crystal  space group  system  method  remark  result  measured
Mg3SSe2  P-3m1, No. 164  (10-10) surface plane, 13.1 Å thick  DFT-r2SCAN  -  mean distance to the nearest neighbour 2.534 Å; distance between the film's outermost nuclei 12.51 Å; shortest distance between two atoms 2.337 Å  -
magnesium telluride  F-43m, No. 216  (110) surface plane, 16.1 Å thick  DFT (LDA)  doubtful: it includes the strain energy of another functional's geometry  surface energy 0.42 J/m2  -
WMo  P4/mmm  neutral Mo-on-W antisite, under +0.75% of biaxial strain in the (001) plane, 32-atom cell, W-rich  DFT-PBE  -  defect formation energy 0.06 eV  -
Ga5AlP5As  P1, No. 1  -  SevenNet-l3i5+D3(BJ) (machine-learned potential)  -  volume 20.9 Å³/atom  -
ordered InP0.5Sb0.5  P3m1, No. 156  -  PET-OMat-S (machine-learned potential)  -  elastic constant C44 13.44 GPa; Poisson's ratio (Hill average) 0.315; Vickers hardness (empirical estimate) 2.817 GPa; longitudinal speed of sound in a polycrystal 3.694 km/s; transverse speed of sound in a polycrystal 1.921 km/s; elastic Debye temperature 202.8 K  -
tricobalt tetraselenide  -  (001)-cut slab, film thickness ~11 Å  DFT-PBEsol  -  density of states within about 0.2 eV of the Fermi level 0.908 states/eV per atom; spin polarisation near the Fermi level 0.47 %  -
W2MoSi6  Immm, No. 71  (001) surface plane, 4.8 Å thick  DFT-PBE  -  density of states within about 0.2 eV of the Fermi level 0.893 states/eV per atom  -
SnGeSi2O8  C2  Fe substituting for Ge, 1 in 4  optB88-vdW  -  computed widest gap near the Fermi level 0.735 eV; computed gap between filled and empty levels 0.735 eV  -
AlIn4GaN6  Cm, No. 8  -  DFT-PBEsol  -  volume 13.8 Å³/atom  -
GeBi2Te4  R3m, No. 160  -  DFT (LDA)  -  lowest optical phonon at the zone centre (negative if imaginary) 38.04 cm⁻¹  -
ordered Sb2Se2.5S0.5  Pmn2_1, No. 31  nanosheet, 2 monolayers  PBE+D3(BJ)  -  computed smallest direct gap 0.944 eV  -
CaPbMo2O8  I-4, No. 82  neutral Cu in an interstitial position, 24-atom supercell, referenced to the pure elements  DFT-PBEsol  -  defect formation energy 3.13 eV  -
BaSrScTaO6  F-43m, No. 216  -  DFT-PBEsol  -  computed band gap 3.07 eV  -
KLaO2  R-3m  Zr substituting for La, 25% Zr  revPBE  -  computed widest gap near the Fermi level 3.044 eV; computed gap between filled and empty levels 0.000 eV  -
Hf2MoWO10  Cm, No. 8  -  r2SCAN+rVV10  doubtful: the cell and its end members may not have kept one structure  energy of mixing from HfWO5 and HfMoO5 in the Pm structure 1.218 meV/atom  -
MgPd5P  P4/mmm, No. 123  Li-for-Mg substitution, 1 out of 4  DFT (LDA)  -  density of states within about 0.4 eV of the Fermi level 0.383 states/eV per atom  -
CdI2-type magnesium iodide  P-3m1, No. 164  -  DFT (LDA)  -  volume 32.1 Å³/atom  volume 34.18 Å³/atom (150 K, diffraction)
MnP-type NiSi  Pnma  (100) surface, 10.2 Å film  DFT (LDA)  -  work function 5.05 eV  NiSi (Pnma): work function 4.7 eV
calcite calcium carbonate  R-3c, No. 167  Cu-for-Ca substitution, 25% Cu substitution  DFT-r2SCAN  -  net spin moment of the cell 1 μB; largest spin moment on one atom 0.696 μB  -
Zn3Al5  P2/m  -  DFT-r2SCAN  -  lattice constant a 4.828 Å; lattice constant b 2.824 Å; lattice constant c 9.060 Å; β of the conventional cell 90.33 °  -
alpha-quartz germania  P3_221, No. 154  (0001) surface plane, 7.6 Å thick  DFT (LDA)  -  ionization energy 8.65 eV  -
SrCdF4  R-3m, No. 166  -  DFT-PBEsol  -  volume 14.4 Å³/atom  -
Ti3SeS2  Cm, No. 8  -  PET-MAD-S 1.6 (machine-learned potential)  -  volume 15.7 Å³/atom  -
Al4PAs2Sb  P3m1, No. 156  -  DFT-r2SCAN  -  lattice constant a 4.053 Å; lattice constant c 13.38 Å; density 3.581 g/cm³; mean distance to the nearest neighbour 2.456 Å; shortest distance between two atoms 2.384 Å  -